* GaN2Zr4 (space group No. 194): r2SCAN meta-GGA mean atomic volume 16.2 Å³ per atom
* γ-titanium aluminide, spin-unpolarized: r2SCAN+rVV10 mean atomic volume 16.0 Å³ per atom
* 2H-TaS2 (space group P63/mmc): r2SCAN+D4 mean atomic volume 19.8 Å³ per atom [measured: volume = 19.18 Å³/atom (diffraction)]
* Ag2Cd3 (space group No. 12): r2SCAN meta-GGA mean atomic volume 19.1 Å³ per atom
* As2HgO6 (space group No. 162): r2SCAN meta-GGA mean atomic volume 11.5 Å³ per atom [measured: volume = 11.28 Å³/atom (293 K, diffraction)]
* Ta2GaC MAX phase (space group P63/mmc): DFT (PBEsol) mean atomic volume 14.0 Å³ per atom
* 2H-tantalum diselenide (space group No. 194), spin-unpolarized: r2SCAN+rVV10 mean atomic volume 22.4 Å³ per atom [measured: TaSe2 (P63/mmc): volume = 21.58 Å³/atom (diffraction)]
* Al2EuMg2N4 (space group No. 8): r2SCAN+rVV10 mean atomic volume 12.1 Å³ per atom